DFT results

Experiment gives unstrained SiO2 (P6222) a volume of 13.23 Å³/atom (diffraction). According to DFT-PBE, high quartz (SiO2) (+4.5% [1-100] uniaxial strain) has a cell volume per atom of 14.2 A^3/atom.

According to revPBE, HfSe2 [No. 137] (1 GPa) has a cell volume per atom of 24.0 A^3/atom.

At the PET-OMAD-S (machine-learned potential) level, Zr3Hf5N8 [No. 8] (-2% [010] uniaxial strain) shows a cell volume per atom of 11.4 A^3/atom.

At the DFT (LDA) level, CdSnSeTe [No. 160] shows a cell volume per atom of 30.3 A^3/atom.

At the PBE+D3(BJ) level, Ga2SeS [No. 156] shows a cell volume per atom of 23.1 A^3/atom.

According to PET-OMat-S (machine-learned potential), Ti3Co2NiSi3 [Amm2] (-3% uniaxial strain along [100]) has a cell volume per atom of 12.9 A^3/atom.

According to SevenNet-l3i5+D3(BJ) (machine-learned potential), SnMgO2 [No. 74] (+1% [010] uniaxial strain) has a cell volume per atom of 16.7 A^3/atom.

At the WC level, MoZrTiSi6 [No. 3] shows a cell volume per atom of 14.5 A^3/atom.

At the DFT-r2SCAN level, Sn3Sr2BaO9 [No. 123] shows a cell volume per atom of 13.7 A^3/atom.

According to DFT-PBE, Pb4S3Se [No. 166] (6 GPa) has a cell volume per atom of 25.3 A^3/atom.

At the Stillinger-Weber (force field) level, Cd2SSe [No. 8] ((100) biaxial strain, ε = -0.5%) shows a cell volume per atom of 26.1 A^3/atom.

According to DFT-PBEsol, SiGeO4 [No. 65] ((001) biaxial strain, ε = -2.25%) has a cell volume per atom of 8.4 A^3/atom.

At the DFT-PBEsol level, TiOsSb [P31m] shows a cell volume per atom of 17.8 A^3/atom.

At the DFT-r2SCAN level, InGaAs2 [P3m1] (-1.6% biaxial strain in the (0001) plane) shows a cell volume per atom of 25.0 A^3/atom.

According to PET-OMAD-S (machine-learned potential), ZrHfCN [No. 8] (+0.8% [100] uniaxial strain) has a cell volume per atom of 12.1 A^3/atom.

At the DFT-PBE level, Pd2CoRuSi8 [No. 10] (2.5 GPa) shows a cell volume per atom of 14.8 A^3/atom.